Formula, Symmetry, System, Method, Remark, Result, experiment
LiAc₃SnS₇, P6₃, -, r2SCANh, -, net magnetic moment μ 0.00 μ_B/atom, -
ordered K₀.₂Li₀.₈Br, Cc, -, r2SCAN+rVV10, -, ρ 2.80 g cm⁻³; cohesive energy (E_coh) 3.21 eV/atom, -
BaSi2As2, P42mc, -, hybrid DFT (HSE06), -, theoretical E_g^dir 0.91 eV, -
Li₂YAu₄, I4/mmm, -, DFT (r2SCAN), -, net magnetic moment μ 0.00 μ_B/atom, -
B-Ta2O5, C2/c, -, DFT (PBE), -, cell volume per atom 12.4 A^3/atom, Ta2O5 (Pmmm): volume 12.73 Å³/atom (diffraction)
CuCo₂S₃, Cc, -, DFT (r2SCAN), -, ρ 4.32 g cm⁻³; energy above the lowest-energy combination of other phases 86 meV atom⁻¹; cohesive energy (E_coh) 4.09 eV/atom; density of states at the Fermi level 0.59 per eV per atom, -
Li₃Zn₂PN₄, I4̄2m, -, DFT (r2SCAN), -, ρ 4.19 g cm⁻³; cohesive energy (E_coh) 3.50 eV/atom, -
Al₂V₄O₁₃, C2/m, -, DFT (PBE), -, net magnetic moment μ 0.00 μ_B/atom, -
LiCuMoO₄, I4̄, -, hybrid DFT (HSE06), -, theoretical VBM–CBM gap 2.34 eV, -
Gd₂Zn₆Ge₃, P6̄2m, -, DFT (r2SCAN), -, net magnetic moment μ 0.00 μ_B/atom, -
LiNi3F12, P1, -, r2SCAN+U, the magnetic order is undecided, net magnetic moment μ 0.06 μ_B/atom, -
Cr3Se4, C2/m, -, DFT (PBE), -, ρ 5.88 g cm⁻³; energy above the lowest-energy combination of other phases 2 meV atom⁻¹; cohesive energy (E_coh) 3.76 eV/atom; density of states at the Fermi level 0.26 per eV per atom, "density 5.818 g/cm³ (monoclinic, NiAs-related, X-ray density, X-ray diffraction)"
D022 NbAl₃, -, compare: elements, RPBE, -, V_RPBE 16.30 A^3/atom; RPBE enthalpy of formation ΔH_f at 0 K -0.419 eV/atom, -
β-Fe₂O(PO₄), I4₁/amd, -, DFT (PBE), -, shear modulus G 56 GPa; Young's modulus E 150 GPa, -
Ba₂LaF₇, P6₃/mmc, -, DFT (r2SCAN), -, ρ 5.27 g cm⁻³; cohesive energy (E_coh) 5.68 eV/atom, -
ordered Rb₀.₅Na₀.₅TaO₃, R3m, -, DFT (r2SCAN), -, cell volume per atom 12.8 A^3/atom, -
fergusonite LuNbO4, C2/c, -, DFT (r2SCAN), -, cell volume per atom 11.9 A^3/atom, -
MnCuGe, F4̄3m, -, DFT (PBE), -, E_form 0.11 eV/atom, -
anti-bixbyite Be₃P₂, -, compare: elements, DFT (PBEsol), -, V_0 (PBEsol) 13.00 A^3/atom; PBEsol formation energy -0.244 eV/atom, -
MnOsO₄, C2/m, -, r2SCAN+U, -, ρ 7.89 g cm⁻³, -
LuReB₄, Cmmm, -, DFT (r2SCAN), -, shear modulus G 200.5 GPa; Young's modulus E 473 GPa, -
KRuO₃, R3̄m, -, DFT (r2SCAN), -, cell volume per atom 13.6 A^3/atom, -
(H₃O)UO₂(PO₄), P2₁, -, r2SCAN+rVV10, -, ρ 4.26 g cm⁻³; energy above the lowest-energy combination of other phases -19 meV atom⁻¹; cohesive energy (E_coh) 5.24 eV/atom, -
LaMg₂Ni, Cmcm, -, DFT (PBE), -, B_0 51 GPa, -
Fe₃(PO₄)₂, P2₁/c, -, r2SCAN+U, -, net magnetic moment μ 0.00 μ_B/atom, -
KPF₆, Fm3̄m, -, DFT (PBE), -, theoretical VBM–CBM gap 7.04 eV, -
NaFePd2O6, C2/m, compare: mixture, LDA against the same mixture, -, E(compound) − E(competing-phase mixture) in DFT-LDA 26 meV atom⁻¹, -
Li₃Mn₂NiAs₃, P4/nmm, -, DFT (r2SCAN), -, net magnetic moment μ 0.00 μ_B/atom, -
Y₂Ir₅B₄, Fmmm, -, DFT (r2SCAN), -, net magnetic moment μ 0.00 μ_B/atom, -
NiF3, R-3, -, r2SCAN+U, -, cell volume per atom 10.7 A^3/atom, -
Rb₂Zr₂O₅, P6̄m2, -, DFT (r2SCAN), -, cell volume per atom 19.9 A^3/atom, -
Fe₂AsF₃, P1̄, -, r2SCAN+U, -, net magnetic moment μ 0.00 μ_B/atom, -